Simulation summary

At the HSE level, MgIrRhAl (F-43m, #216) shows a near-Fermi-level density of states (DOS, window half-width ≈ 0.2 eV) of 0.203 states/eV per atom and an average electron speed at the Fermi level of 11.84 10⁵ m/s. According to GGA-PBEsol, RuNiGeSi (P21, #4) (remark: doubtful: the average over energy may be far from the value at the Fermi level itself, and can even change the other way) has a near-Fermi-level density of states (DOS, window half-width ≈ 0.2 eV) of 0.217 states/eV per atom. According to GGA-PBEsol, Sr2In6Ge (P-3m1) has a near-Fermi-level density of states (DOS, window half-width ≈ 0.2 eV) of 0.473 states/eV per atom, a Hill-averaged shear modulus G_H of 18.26 GPa, a VRH Young's modulus of 48.05 GPa, an elastic constant C11 of 68.49 GPa, an elastic constant C12 of 30.51 GPa and an elastic constant C13 of 32.74 GPa. At the HSE level, beta-Sn (I41/amd, #141) (shear strain of +6.75% between the [110] and [001] directions) shows a near-Fermi-level density of states (DOS, window half-width ≈ 0.2 eV) of 0.421 states/eV per atom and an average electron speed at the Fermi level of 13.98 10⁵ m/s. At the BEEF-vdW level, GeTiS2Te2 (P-3m1, #164) shows a near-Fermi-level density of states (DOS, window half-width ≈ 0.2 eV) of 0.359 states/eV per atom. According to r²SCAN, UPSe (P4/nmm, #129) (+2.4% [001] uniaxial strain) has a near-Fermi-level density of states (DOS, window half-width ≈ 0.2 eV) of 0.829 states/eV per atom, a spin polarization near E_F of 84.50 %, a highest spin moment of any atom of 2.429 Bohr magnetons, an energy difference ΔE with respect to the unstrained lattice of 2.706 meV/atom and a σ_uniaxial (tensile > 0) of 1.713 GPa. In experiments on unstrained UPSe (P4/nmm), the ordered moment is 1.35 μB (for U, 4 K, neutron powder diffraction). At the WC level, PdAu2In (P3m1, #156) (-2.25% [11-20] uniaxial strain) shows a near-Fermi-level density of states (DOS, window half-width ≈ 0.2 eV) of 0.352 states/eV per atom, an average electron speed at the Fermi level of 7.530 10⁵ m/s and a σ_uniaxial (tensile > 0) of -0.187 GPa. At the PBEsol+SOC level, Pt6GaGe (I-42m, #121) (biaxial ε_∥ = +0.8%, (001) plane) shows a near-Fermi-level density of states (DOS, window half-width ≈ 0.2 eV) of 0.563 states/eV per atom.